DFT results

| Compound | Symmetry | System | Theory | Remark | Result | experiment |
|---|---|---|---|---|---|---|
| boron monoarsenide (BAs) | #194 | uniaxial strain ∥ [11-20]: +4.5%, transverse dimensions constant | DFT (LDA) | without LO-TO splitting | highest optical phonon frequency at Γ 786 cm^-1 | unstrained BAs (zinc blende, F-43m): highest zone-centre phonon = 698 cm⁻¹ (single crystal, 294 K, Raman spectroscopy) |
| LaYAl2O6 | R32 | -0.8% biaxial strain in the (0001) plane | MACE-MPA-0 (machine-learned potential) | - | cell volume per atom 10.7 Å^3/atom | - |
| La$_{3}$NbO$_{7}$ | #63 | - | AM05 | - | calculated direct gap E$_{g}$,dir 3.058 eV | - |
| LaP$_{2}$Y | #123 | - | PET-MAD-S 1.6 (machine-learned potential) | - | cell volume per atom 25.4 Å^3/atom | - |
| Ge$_{2}$Ni$_{2}$Pt$_{4}$Si | #38 | biaxially strained by -2% in the (001) plane | DFT (PBEsol) | - | density of states N(E) averaged over approximately E$_{F}$ ± 0.2 eV 0.232 states/eV per atom; energy relative to the unstrained structure 9.180 meV per atom; average in-plane normal stress (+ tensile, − compressive) -5.167 GPa | - |
| Pb4P | I4/mmm | - | PET-MAD-S 1.6 (machine-learned potential) | - | C$_{44}$ 5.16 GPa | - |
| ordered NaTa$_{0.5}$Nb$_{0.5}$O$_{3}$ | #146 | - | DFT (LDA) | doubtful: it includes the strain energy of another functional's geometry | formation energy from the elements -2.89 eV/atom | - |
| C$_{2}$MoSi | #186 | biaxially strained by +1% in the (0001) plane | DFT (LDA) | - | density of states N(E) averaged over approximately E$_{F}$ ± 0.2 eV 0.344 states/eV per atom | - |
| ordered GeS$_{0.5}$Se$_{0.5}$ | - | freestanding sheet, strained +2.4% along both in-plane axes | DFT (LDA) | doubtful | conduction band minimum below the vacuum level 3.70 eV | - |
| ordered BaZr$_{0.5}$Ti$_{0.5}$O$_{3}$ | #225 | uniaxial strain ∥ [110]: -1.5%, transverse dimensions constant | AM05 | - | CBM effective mass 0.55 m₀ | - |
| ordered Ge$_{0.5}$Sn$_{0.5}$SSe | - | freestanding sheet | HSEsol | - | conduction band minimum below the vacuum level 5.42 eV | - |
| ordered MgS$_{0.5}$Te$_{0.5}$ | #156 | - | DFT (r2SCAN) | - | wavenumber of the lowest-lying optical phonon at the Brillouin zone centre (negative if imaginary) 67.60 cm^-1 | - |
| FePTe3 | C2/m | - | rev-vdW-DF2 | - | formation energy from the elements -0.02 eV/atom | - |
| NiPdSi$_{2}$ | #31 | - | MACE-MPA-0 (machine-learned potential) | - | formation energy from the elements -0.49 eV/atom | - |
| YAH (yttrium monoaluminate) | - | - | revPBE | doubtful: it includes the strain energy of another functional's geometry | formation energy from the elements -3.21 eV/atom | YAlO3 (perovskite, Pnma): formation enthalpy = -1813.4 kJ/mol, or -3.7589 eV/atom (298 K) |
| Al$_{2}$CoRu | #123 | - | LAK | - | density of states N(E) averaged over approximately E$_{F}$ ± 0.2 eV 0.432 states/eV per atom; average Fermi velocity 4.989 10⁵ m/s | - |
| Na2CuClBr2 | P3m1 | - | PET-OMat-S (machine-learned potential) | without LO-TO splitting | highest optical phonon frequency at Γ 217 cm^-1 | - |
| AlGa$_{5}$P$_{6}$ | #8 | - | DFT (PBE) | - | minimum distance from Ga to its nearest neighbors 2.382 Å; longest Ga–neighbour distance in the first coordination sphere 2.387 Å | - |
| ordered In$_{0.25}$Ga$_{0.25}$Al$_{0.5}$N | #82 | uniaxially strained by -1.2% along [100] | PBE0@PBE | - | calculated electronic band gap 4.10 eV | - |
| ordered Rb$_{0.5}$K$_{0.5}$CaF$_{3}$ | #225 | - | DFT (PBEsol) | - | CBM effective mass 0.53 m₀ | - |
| ordered GeSe$_{0.25}$Te$_{0.75}$ | #12 | - | PET-MAD-S 1.6 (machine-learned potential) | - | bulk elastic modulus 52 GPa | - |
| Mg2CuZnO4 | P4mm | - | MACE-MPA-0 (machine-learned potential) | - | C$_{44}$ 85.80 GPa; Poisson's ratio (Hill) 0.324; polycrystalline longitudinal sound velocity 6.933 km/s; transverse elastic wave velocity in the polycrystal 3.537 km/s; Debye temperature Θ$_{D}$ from the average sound velocity 550.9 K | - |
| HgMg7Te8 | Pm | - | RPBE | - | cell volume per atom 36.4 Å^3/atom | - |
| Fe$_{3}$Ni$_{3}$O$_{8}$ | #44 | uniaxial strain ∥ [001]: +1.6%, transverse dimensions constant | MACE-MPA-0 (machine-learned potential) | - | energy relative to the unstrained structure 1.962 meV per atom; tension-positive uniaxial stress 3.594 GPa | - |